With LDA, we obtain for V$_3$W (Cmcm, no. 63) a density of states within about 0.2 eV of the Fermi energy of 1.330 states/eV per atom.
With r2SCAN+rVV10, we obtain for YZnNiGe$_2$ (I$\bar{4}$m2, no. 119) a density of states within about 0.2 eV of the Fermi energy of 0.221 states/eV per atom.
Calculations on AsSeCl (P3m1, no. 156) (+1.5% biaxial strain in the (0001) plane) with PET-MAD-S 1.6+D3(BJ) (machine-learned potential) yield a strain energy of 3.133 meV atom⁻¹ and a mean in-plane stress σ$_∥$ (positive = tensile) of 1.360 GPa.
With PET-OMat-S (machine-learned potential), we obtain for In$_2$S (C2/m, no. 12) a cell volume per atom of 27.7 Å^3/atom.
Calculations on Rb$_2$LiAlF$_6$ (P$\bar{3}$m1, no. 164) (-3% biaxial strain in the (11-20) plane) with r²SCAN yield a lowest zone-centre optic mode frequency (negative when imaginary) of 65.43 cm-1.
Calculations on InGa$_3$AlN$_5$ (R3m, no. 160) (+0.8% biaxial strain in the (0001) plane) with r²SCAN (remark: without LO-TO splitting) yield a highest Γ-point phonon frequency of 780 cm-1.
Calculations on CsIrO$_2$ (P$\bar{3}$m1, no. 164) with r²SCAN (remark: without LO-TO splitting) yield a highest Γ-point phonon frequency of 486 cm-1.
With r²SCAN, we obtain for 4H-ZnS (P6$_3$mc, no. 186) (-1% uniaxial strain along [11-20]) a calculated min. direct gap of 2.715 eV. As measured, unstrained ZnS (4H, P63mc) has a band gap of 3.85 eV.
With SevenNet-l3i5 (machine-learned potential), we obtain for Cd$_2$OS (Cm, no. 8) (remark: without LO-TO splitting) a highest Γ-point phonon frequency of 399 cm-1.
Calculations on LaPdGa (Imm2, no. 44) with r2SCAN+SOC yield a density of states within about 0.4 eV of the Fermi energy of 0.617 states/eV per atom.
With r²SCAN, we obtain for MgLa$_2$SnO$_6$ (R$\bar{3}$, no. 148) (remark: without LO-TO splitting) a highest Γ-point phonon frequency of 682 cm-1. As measured, MgLa2SnO6 (P21/c) has a highest zone-centre phonon of 668.6 cm⁻¹ (powder, Raman).
Calculations on TiRuCu4 (F-43m) with WC yield a density of states within about 0.2 eV of the Fermi energy of 1.054 states/eV per atom.
With r²SCAN, we obtain for VPd2 (Immm) (-2.4% uniaxial strain along [001]) a first-shell V bond distance (max.) of 2.714 Å and an average lateral strain of 0.828 %.
Calculations on GaAlS2Se (Cm) with evGW@r2SCAN yield a calculated min. direct gap of 3.888 eV.
With v2-sregTM, we obtain for Na2LiTaO4 (Cm) (remark: doubtful) a CBM effective mass of 1.08 mₑ.
With HSE, we obtain for Sr4B2O6BrCl (P3m1) (remark: doubtful: it includes the strain energy of another functional's geometry) an enthalpy of formation of -2.87 eV per atom.
With r²SCAN, we obtain for Ag$_2$ZnSiSeS$_3$ (P1, no. 1) an average distance from S to its 4 nearest neighbors of 2.401 Å.
Calculations on In4Se5S (Cm) (-1.2% uniaxial strain along [010]) with r2SCANh yield a calculated min. direct gap of 1.605 eV.
Calculations on CsAgO2 (Pmmm) with GGA-PBEsol yield a lowest zone-centre optic mode frequency (negative when imaginary) of 56.06 cm-1.
Calculations on Y$_3$RuAl$_3$Sn$_2$ (P$\bar{6}$2m, no. 189) with r²SCAN yield a density of states within about 0.2 eV of the Fermi energy of 0.295 states/eV per atom.
With HISS, we obtain for InGa$_2$BP$_4$ (Pm, no. 6) a calculated band gap of 1.58 eV.
With HSEsol, we obtain for Ti$_6$ZnGa (Pm$\bar{3}$, no. 200) a Poisson's ratio (Hill) of 0.241, a longitudinal wave velocity of the polycrystalline aggregate of 6.524 km/s, a polycrystalline transverse sound velocity of 3.812 km/s and a θ$_D$ from elastic constants of 503.8 K.
Calculations on Mg$_6$SeTe$_5$ (R3, no. 146) with GGA-PBEsol yield a lowest zone-centre optic mode frequency (negative when imaginary) of 38.38 cm-1, a direction-averaged optical dielectric constant of 5.514, a polarization-averaged long-wavelength refractive index of 2.348 and an extraordinary minus ordinary refractive index of 0.029.
With PET-OMAD-S (machine-learned potential), we obtain for TaNb$_2$Au$_6$Pb$_3$ (Cmmm, no. 65) (on the lattice of TaNb2Au6Ga3) a lowest zone-centre optic mode frequency (negative when imaginary) of 65.32 cm-1.
With PET-OMat-S (machine-learned potential), we obtain for chalcopyrite AgGaS$_2$ (I$\bar{4}$2d, no. 122) (-1.5% biaxial strain in the (110) plane) (remark: without LO-TO splitting) a highest Γ-point phonon frequency of 344 cm-1. As measured, unstrained AgGaS2 (I-42d) has a highest zone-centre phonon of 368.3 cm⁻¹ (E(TO) mode).
With AM05, we obtain for Cd$_2$Zn$_2$S$_3$Te (R3m, no. 160) a calculated band gap of 0.00 eV.
With GLLB-SC, we obtain for AsOF (Pna2$_1$, no. 33) (+1% uniaxial strain along [001]) a calculated band gap of 6.59 eV.
Calculations on L12 TiPd$_3$ (+2% biaxial strain in the (001) plane) with PBEsol+DMFT yield a calculated band gap of 0.00 eV.
With optB88-vdW, we obtain for Cs$_2$CdZrO$_4$ (I$\bar{4}$, no. 82) an enthalpy of formation of -2.32 eV per atom.
With PET-OMAD-S (machine-learned potential), we obtain for Zn$_2$SnSiAs$_4$ (I$\bar{4}$2m, no. 121) (-1.6% biaxial strain in the (001) plane) a lowest zone-centre optic mode frequency (negative when imaginary) of 64.44 cm-1.
With GGA-PBEsol, we obtain for LaTiAs$_2$ (R$\bar{3}$m, no. 166) a bulk modulus B of 95 GPa.
Calculations on ZnSn$_3$O$_4$ (Pmm2, no. 25) with rVV10 (remark: without LO-TO splitting) yield a highest Γ-point phonon frequency of 509 cm-1.